First-principles data

Within HSE06, trigonal Ag3C6CoN6 (No. 162) is found to have a computed least direct gap of 4.98 eV. Within PBE, rhombohedral GdO4Pa (No. 166) is found to have an energy of formation of -3.67 eV/atom. Within r2SCAN+U with independent particles and HSE06's gap, where absorption reaches 1 per μm, cubic CsFeO2 (No. 227) (gap: HSE06, wavelength: 589, thickness: 500) (remark: by direct transitions alone, 0.09 eV above the indirect gap) is found to have a photon energy at which absorption reaches 1 per μm of 5.07 eV. Within HSE06, cubic BiKS2 (No. 227) is found to have a computed band gap of 2.29 eV. In experiments on BiKS2 (R-3m), the band gap is 1.55 eV (powder, diffuse reflectance). Within r2SCAN, hexagonal CaNiZn (No. 194) is found to have a volume of 19.5 Å³/atom. Within r2SCAN, Mn2NiCuAs2 (Pmn21) is found to have a volume of 14.4 Å³/atom. NaZnAl3As4 (P-43m) was studied in r2SCAN, where its density equals 3.91 g/cm³, its energy above competing phases equals 156 meV/atom and its cohesive energy equals 3.20 eV/atom. YFe4Ge2 (Pnnm) was studied in r2SCAN, where its net moment equals 1.40 μB/atom. Within r2SCAN+rVV10, Ta9S (P4/nmm) is found to have a computed band gap of 0.00 eV. monoclinic F13Lu3Zn2 (No. 12) was studied in PBE, where its net moment equals 0.00 μB/atom. Within r2SCAN+U, rhombohedral LiMoO2 (No. 166) is found to have a volume of 10.1 Å³/atom. Within PBE, orthorhombic La3S4U (No. 65) is found to have an energy of formation of -1.93 eV/atom. hexagonal CuNa2P (No. 194) was studied in r2SCAN+rVV10, where its net moment equals 0.00 μB/atom. RbAuSe (Pmma) was studied in HSE06, where its computed band gap equals 2.03 eV. Within r2SCAN, LiPO3 (I-42d) is found to have a computed band gap of 6.65 eV. MnCrO3(OH) (Cc) was studied in r2SCAN+U, where its energy of formation equals -1.86 eV/atom.